Crystal  Symmetry  System  Method  Remark  Result  measured
monoclinic RuNi2Cu3  Pm  -  MACE-MPA-0 (machine-learned potential)  -  arithmetic mean of the Voigt and Reuss shear moduli 75.04 GPa; VRH-averaged elastic modulus E 197.1 GPa; VRH Poisson's ratio 0.313; polycrystalline longitudinal elastic wave velocity vl 5.413 km s⁻¹; transverse wave speed cT in a polycrystalline solid 2.824 km s⁻¹; Debye temperature from elastic wave velocities 410.5 K  -
tetragonal Nb7Mo  I4/mmm  -  PET-OMat-S (machine-learned potential)  without LO-TO splitting  highest-frequency Γ mode without LO–TO splitting 229 cm^-1  -
La2PdCuO6  R-3  +3% biaxial strain in the (0001) plane, other dimensions held  DFT-LDA  -  DOS near EF (about ±0.2 eV) 0.614 states/eV per atom  -
Nb4ZnSnC2  P-6m2  -  r2SCAN meta-GGA  -  calculated VBM–CBM gap 0.0 eV  -
triclinic C52H46O4  P-1  -  DFT-LDA  -  calculated VBM–CBM gap 1.8 eV  -
C19Cr2Fe3O19Sb2  P-1  -1% uniaxial strain along [010]  rVV10  doubtful: the cell isn't fully relaxed  V/N 16 Å3/atom  unstrained C19Cr2Fe3O19Sb2 (P-1): volume = 16.67 Å³/atom (293 K, diffraction)
monoclinic Li3NbS2Se2  Cc  Cc-type order, 67% pairs of dissimilar atoms  PBE0  doubtful: a label or description may not fit the structure that was computed  calculated VBM–CBM gap 4.1 eV  -
orthorhombic BeCu2SiSe4  Fmm2  -  HSE06 hybrid DFT  -  calculated VBM–CBM gap 1.7 eV  -
Mg2Si2SbPAs2  C2  -  EV93  -  directionally averaged hole effective mass (harmonic mean) 0.290 mₑ  -
UAu2  P6/mmm  -  r2SCAN meta-GGA  not the ground state; doubtful: it relaxed to a cell whose proportions differ from the given one's by over 8%  V/N 21 Å3/atom  volume = 20.31 Å³/atom (diffraction)
cubic Hf4BO3  Pm-3m  -  r2SCAN meta-GGA  -  enthalpy of formation -2.0 eV atom⁻¹  -
BaBi2Ta2O9  I4/mmm  -  HSE06 hybrid DFT  -  threshold energy for strong absorption (10 per micrometer) 4.897 eV; reflectance R at λ = 589 nm 15.75 %; index of refraction n for 589 nm light 2.316; k (589 nm) 0.000; index of refraction n for 193 nm light 2.883; k (193 nm) 1.405  -
cubic Ba2Fe2O7  Fd-3m  at the lattice parameters of Ba2Ru2O7  r2SCAN meta-GGA  -  avg. NN distance rNN 2.074 angstrom; mean Fe-site bond distance (CN = 6) 1.984 angstrom  -
orthorhombic BaGa2Se4  Cccm  (010) in-plane biaxial strain of +1.5%  vdW-DF2  -  directionally averaged hole effective mass (harmonic mean) 0.615 mₑ; ΔE vs. the undeformed cell 2.385 meV atom⁻¹; mean biaxial stress (tension positive) 0.797 GPa  -
rhombohedral CsInI3  R-3  (0001) in-plane biaxial strain of +0.75%  DFT (PBEsol)  -  (0001) out-of-plane strain -0.831 %  -
VPt2  I41/amd  -  DFT (PBEsol)  -  enthalpy of formation -0.5 eV atom⁻¹  VPt2 (Immm): formation enthalpy = -111.6 kJ/mol (direct synthesis calorimetry at 1473 K)
monoclinic C20H12F2N4O4  C2/c  (100) in-plane biaxial strain of +1%  HSE06+D3(BJ)  -  calculated direct gap Eg,dir 2.520 eV  -
Nb4W2CoNi  R-3m  -1% biaxial strain in the (0001) plane  PBEsol+DMFT  doubtful: differences from other cells or methods may come from unequal k-meshes, smearings or other settings  maximum dynamically screened moment of a d shell in the paramagnetic state 0.648 μB; quasi-particle mass in units of the bare band mass 1.482  -
orthorhombic InBiO4  Cmcm  -  mBEEF  -  calculated VBM–CBM gap 0.5 eV  -
cubic CoCu4In  F-43m  (001) in-plane biaxial strain of -0.8%  DFT (PBEsol)  -  net magnetization 0.2 μB per atom  -
trigonal TiNi2Si6  P-3m1  (0001) in-plane biaxial strain of -1%  MACE-MPA-0 (machine-learned potential)  -  ΔE vs. the undeformed cell 2.192 meV atom⁻¹; mean biaxial stress (tension positive) -2.422 GPa  -
tetragonal HfPd8  I4/mmm  -  PET-OMat-S (machine-learned potential)  -  bulk modulus K 163 GPa  -
trigonal RhNiCuAl2  P3m1  P = 3 GPa  DFT (PBEsol)  -  DOS near EF (about ±0.2 eV) 0.472 states/eV per atom  -
trigonal Ca3FeNb2O9  P-3m1  P = 6 GPa  r2SCAN meta-GGA  -  net magnetization 0.3 μB per atom  -
NbO2  P-6m2  -  r²SCAN+D3(BJ)  -  ρ 5.652 g/cm^3; avg. NN distance rNN 2.069 angstrom; a 2.959 angstrom; unit-cell parameter c 19.35 angstrom; mean O-site bond distance (CN = 3) 2.069 angstrom  NbO2 (I41/a): density = 5.9 g/cm³ (single crystal, 293 K)
wolframite-type GaTaO4  P2/c  +3% biaxial strain in the (001) plane  HSE06 hybrid DFT  doubtful  directionally averaged hole effective mass (harmonic mean) 1.662 mₑ  -
orthorhombic PuCoC2  Amm2  (001) in-plane biaxial strain of +0.75%  PBEsol+SOC  -  net magnetization 1.1 μB per atom  -
tetragonal PbTa2O6  P4/mmm  -  r2SCAN meta-GGA  -  enthalpy of formation -2.8 eV atom⁻¹  -
cubic ZrGa12  Fm-3m  -  HSE06 hybrid DFT  -  wavenumber of the lowest-lying optical phonon at the Brillouin zone centre (negative if imaginary) -83.96 cm^-1  -
orthorhombic Co5Al6  Immm  uniaxial [100] strain of +1.6%  r2SCAN meta-GGA  -  a 4.066 angstrom; lattice constant b 5.542 angstrom; unit-cell parameter c 11.96 angstrom; ρ 5.625 g/cm^3; avg. NN distance rNN 2.423 angstrom; shortest Al nearest-neighbour distance 2.419 angstrom  -
monoclinic HfGeO4  Cm  -  LDA+U  doubtful  directionally averaged hole effective mass (harmonic mean) 7.513 mₑ  -
hexagonal Hf3RhMn2Al3  P-62m  -  r2SCAN meta-GGA  -  enthalpy of formation -0.5 eV atom⁻¹  -